Calculated properties

cesium nickel bromide (space group P6₃/mmc, #194) by DFT-HSE06 → net magnetic moment μ 0.40 Bohr magnetons per atom
Al₂Co₈MoTa (space group P3m1, #156) by DFT-PBEsol → net magnetic moment μ 0.22 Bohr magnetons per atom
Ni₇Ge (space group P-6m2, #187), under biaxial strain of +3.6% in the (0001) plane by HISS → net magnetic moment μ 0.69 Bohr magnetons per atom
Co2CuIn (space group P4/mmm) by DFT-PBEsol (remark: doubtful: it relaxed to a cell whose proportions differ from the given one's by over 8%) → net magnetic moment μ 0.57 Bohr magnetons per atom
AlB2-type chromium diboride, under biaxial strain of +2% in the (0001) plane by DFT (LDA) → net magnetic moment μ 0.04 Bohr magnetons per atom
CdCo₂Fe (space group P4/mmm, #123) by rMS-RPBEl → net magnetic moment μ 1.55 Bohr magnetons per atom
U₂O₂Te (space group I4/mmm, #139) by PBEsol+U → net magnetic moment μ 1.19 Bohr magnetons per atom
MnRh2In (space group P4/mmm), -2% biaxial strain in the (001) plane by r2SCAN+SOC → net magnetic moment μ 1.15 Bohr magnetons per atom
Co₂CaP₂ (space group I4/mmm, #139) by optPBE-vdW → net magnetic moment μ 0.23 Bohr magnetons per atom
SnMnTl₂Te₄ (space group I-42m, #121) by HSEsol → net magnetic moment μ 0.00 Bohr magnetons per atom
IrMn (space group P4/mmm), +1.5% biaxial strain in the (001) plane by DFT-r2SCAN → net magnetic moment μ 0.00 Bohr magnetons per atom
CuSrF₄ (space group I4/mcm, #140) by DFT (LDA) → net magnetic moment μ 0.17 Bohr magnetons per atom
Co₇Mn (space group Fm-3m, #225), under biaxial strain of -0.5% in the (110) plane by DFT-PBEsol (remark: doubtful) → net magnetic moment μ 1.59 Bohr magnetons per atom
triiron silicide (space group Fm-3m, #225), ε_[001] = -2.4%, uniaxial by LDA (VWN) → net magnetic moment μ 1.07 Bohr magnetons per atom; vs measured: unstrained Fe3Si (D0_3, Fm-3m): saturation moment per atom = 1.15 μB (polycrystal, 300 K, MPMS magnetometry)
GaRuU (space group P-62m, #189) by DFT-PBEsol → net magnetic moment μ 0.48 Bohr magnetons per atom
Ga₂ZnCo₉ (space group P4/mmm, #123) by TM → net magnetic moment μ 1.08 Bohr magnetons per atom
Mn₅B₂ (space group C2/c, #15), ε_[010] = +3%, uniaxial by DFT (LDA) (remark: doubtful) → net magnetic moment μ 0.27 Bohr magnetons per atom
FeNi (space group Pm-3m, #221) by DFT-r2SCAN → net magnetic moment μ 1.87 Bohr magnetons per atom; vs measured: FeNi (alloy, Fm-3m): saturation moment per atom = 1.64 μB (magnetic induction)
Fe₄STe₃ (space group P4mm, #99), under biaxial strain of +4.5% in the (001) plane, other dimensions fixed by DFT (LDA) → net magnetic moment μ 0.58 Bohr magnetons per atom
CoHgC₄N₄Se₄ (space group I-4, #82), under biaxial strain of -0.8% in the (001) plane by DFT (LDA) → net magnetic moment μ 0.21 Bohr magnetons per atom
Ga₃CuPd₄Ce₂ (space group P-4m2, #115) by PBEsol+SOC → net magnetic moment μ 0.13 Bohr magnetons per atom
RhCo₅Mo₂ (space group Amm2, #38), under biaxial strain of +3% in the (010) plane by DFT-r2SCAN → net magnetic moment μ 0.51 Bohr magnetons per atom
BiAm (space group R-3m, #166) by PBEsol+SOC → net magnetic moment μ 0.00 Bohr magnetons per atom
TbNaO₂ (space group R-3m, #166) by DFT-PBEsol → net magnetic moment μ 1.50 Bohr magnetons per atom
CrSiO₃ (space group Pmma, #51), parallel spin alignment by DFT-HSE06 → net magnetic moment μ 0.80 Bohr magnetons per atom
matlockite-type gadolinium oxychloride, ε_[001] = +3%, uniaxial by DFT-r2SCAN → net magnetic moment μ 2.33 Bohr magnetons per atom
α-VSr₂O₄, under biaxial strain of -1.5% in the (100) plane by DFT-r2SCAN → net magnetic moment μ 0.14 Bohr magnetons per atom
VNb₂S₄Te₂ (space group P3m1, #156) by optPBE-vdW → net magnetic moment μ 0.14 Bohr magnetons per atom
CoIr₂Fe (space group Pmmn, #59), under biaxial strain of +1% in the (001) plane by DFT-PBEsol (remark: doubtful) → net magnetic moment μ 0.62 Bohr magnetons per atom
Fe₃Ge (space group Pm-3m, #221), collinear up-up-down state by optB86b-vdW+SOC → net magnetic moment μ 0.44 Bohr magnetons per atom; vs measured: Fe3Ge (Pm-3m): net moment = 1.65 μB/atom (by magnetisation measurements)
fct PtCo, ε_[001] = +0.5%, uniaxial by PBEsol+SOC → net magnetic moment μ 1.06 Bohr magnetons per atom; vs measured: unstrained PtCo (P4/mmm): net moment = 1.2 μB/atom
CoAu5In2 (space group Pmm2) by DFT-r2SCAN → net magnetic moment μ 0.23 Bohr magnetons per atom